Simulation summary

Mg3 O8 Zn5 (Cm) | r2SCAN | unit-cell edge length a: 10.32 angstrom | lattice parameter b: 6.504 angstrom | lattice parameter c: 5.632 angstrom
copper, (0001)-oriented film, about 13 Å thick | LDA | density of states within about 0.2 eV of the Fermi energy: 0.337 states/eV per atom
B20 NiSi (P213), (001) surface, 4.5 Å film | PBEsol | density of states within about 0.2 eV of the Fermi energy: 0.434 states/eV per atom
silver (110), 8.6 Å film | PBE | surface energy σ: 0.90 J m⁻²; vs observed: Ag (Fm-3m): mean surface energy 1.14 J/m² (crystal-vapour)
N2 Ti1 Zr1 (112̄0) (P6̄m2), 4.6 Å film | PBEsol | work function φ: 3.53 eV
Al6 Co5 Ru1 (P4/mmm), Co-site Fe (site 1 of 3), 1 in 10 | LDA (remark: doubtful: it includes the strain energy of another functional's geometry) | substitution energy: 0.48 eV
ruthenium aluminide (P2₁3) | PET-OMat-S (machine-learned potential) | atomic volume: 14.1 Å³ per atom; vs observed: RuAl (Pm-3m): volume 13.39 Å³/atom (diffraction)
Cu3Ni (Pm-3m) | PBEsol | atomic volume: 11.0 Å³ per atom
Pd1 Pt1 Si2 (P2₁/m), Si-site Ge (site 1 of 2), 25% Ge | r2SCAN | unit-cell edge length a: 5.638 angstrom | lattice parameter b: 3.584 angstrom | lattice parameter c: 6.057 angstrom | average distance from the impurity site to the 8 nearest atoms: 2.661 angstrom | relative change in volume per atom: 2.297 %
NaCrSe2 (R-3m), (11-20) surface, 5.7 Å film | PBE | average nearest-neighbor distance: 2.589 angstrom | vertical distance between the film's topmost and bottommost nuclei: 4.278 angstrom | min. internuclear distance: 2.430 angstrom
calcium molybdate (001) (I4₁/a), 11.1 Å film | LDA | E_vac − E_CBM: 4.34 eV
Co1 Cu1 Ge2 (100) (Pmn2₁), 5.2 Å film | r2SCAN | density of states within about 0.2 eV of the Fermi energy: 0.499 states/eV per atom
aluminum nitride (101̄0), 5.4 Å film | PBE | surface energy σ: 1.96 J m⁻²
As2 In1 Ti1 (112̄0) (P3m1), 6.3 Å film | PBE | E_vac − E_CBM: 4.77 eV
Hf1 S1 Se1 (C2/m) | optB88-vdW | mh* (harmonic average over directions): 0.298 mₑ
zircon-type thorium silicate (100), 10.7 Å film | r²SCAN+D4 | IP: 7.13 eV
As2 Ga1 In3 P2 (010) (Cm), 4.2 Å film | HSE06@PBE | theoretical band gap: 2.28 eV
Ni2 Zr1 (Fd3̄m) | LDA | density of states within about 0.4 eV of the Fermi energy: 1.018 states/eV per atom
InAl4Sb5 (P1), neutral Al vacancy (site 3 of 4), 30-atom cell | HSE06 (remark: doubtful: differences from other cells or methods may come from unequal k-meshes, smearings or other settings) | net spin magnetic moment per cell: 0.001 μB | highest spin moment of any atom: 0.000 μB
Ge3 Li1 Sr2 (Pnnm), neutral missing Sr atom (11-fold site), 48-atom cell, from the pure elements | PBEsol | formation energy: 2.80 eV
hexagonal diamond tin (0001) (P6₃/mmc), 3.8 Å film, hydrogen-capped | PBE | IP: 4.88 eV
TaNbW2O8 (Cmmm) | LDA | density of states within about 0.4 eV of the Fermi energy: 0.365 states/eV per atom
Sn4As3 (R-3m), (10-11) surface, 10.7 Å film | PBE | work function φ: 4.38 eV
MgCdHgTe3 (Imm2) | PBEsol | mh* (harmonic average over directions): 0.164 mₑ | G_VRH: 13.15 GPa | Hill-averaged Young's modulus: 35.52 GPa | Voigt-Reuss-Hill Poisson ratio ν_VRH: 0.351 | speed of sound (longitudinal, polycrystalline): 3.127 km/s